First-principles data

In experiments on In0.75Al0.25P (alloy, P63mc), the band gap is 2.05 eV (nanostructure, 300 K, cathodoluminescence).
Q: What does HSEsol give for ordered In0.75Al0.25P (I-42m, no. 121)?
A: The calculated min. direct gap is 2.05 eV, the calculated E_g (with SOC) is 2.01 eV, the crystallographic density D_x is 4.34 g/cm3 and the formation energy with respect to competing phases is 3 meV per atom.

Q: What does DFT-r2SCAN give for HfZr5N3 (Cmmm, no. 65)?
A: The clean-limit coherence length (r2SCAN) is 738 nm, the intrinsic London penetration depth calculated with r²SCAN is 60 nm, the λ_ep⟨(ħω)²⟩ with the r²SCAN functional is 507 meV², the Allen-Dynes logarithmic average frequency ω_ln calculated with the r2SCAN functional is 24.3 meV and the defect-free depairing current density j_dp is 3.7 MA/cm².

Task: estimate the AMSET (on r²SCAN's bands) result for monoclinic strontium aluminate.
Answer: electron mobility (μ_e) in the PD 21.7 cm² V⁻¹ s⁻¹ and photodiode hole mobility μ_h 0.5 cm² V⁻¹ s⁻¹

Task: estimate the r²SCAN+rVV10 result for RbSH (rubidium hydrosulfide) (P21/m, no. 11).
Answer: rigidity modulus 6 GPa and elastic modulus (E) 16 GPa

Q: What does DFT-r2SCAN give for the (130) facet of CaPdSn2 (Cmcm, no. 63)?
A: The surface formation energy is 0.65 J m⁻².

Q: What does DFT-r2SCAN give for ZrTaOs (Imma)?
A: The rigidity modulus is 85 GPa and the elastic modulus (E) is 225 GPa.

In the lab, SrMoO4 (I41/a) shows a thermal conductivity of 4.2 W/(m K) (in the basal plane, 300 K) and a thermal conductivity of 4.2 W/(m K) (tetragonal, single crystal, along c, 300 K).
Task: estimate the Boltzmann equation in PET-MAD, on a structure that the potential relaxed and DFT didn't result for tetragonal strontium molybdate (temperature: 300).
Answer: relative coherence contribution to the lattice thermal conductivity at 300 K (BTE, machine-learned potential) 7.34 %, fractional four-phonon scattering rate Γ_4/Γ_tot of heat-carrying phonons at 300 K from the Boltzmann transport equation (BTE) using an ML interatomic potential 9.4 %, phonon mean free path at 50% cumulative lattice thermal conductivity at 300 K (BTE, machine-learning potential) 15.2 nm, aa component of the lattice thermal conductivity tensor at 300 K (phonon Boltzmann equation, ML interatomic potential) 4.07 W m⁻¹ K⁻¹, phononic thermal conductivity κ_ph parallel to the crystallographic b axis at 300 K from the BTE with a machine learning potential (MLP) 4.07 W m⁻¹ K⁻¹ and phonon thermal conductivity along the c axis at 300 K from the BTE with an ML potential 3.17 W m⁻¹ K⁻¹

Q: What does r²SCAN+U give for SrMgFe(PO4)2 (P-1, no. 2)?
A: The rigidity modulus is 41 GPa and the elastic modulus (E) is 108 GPa.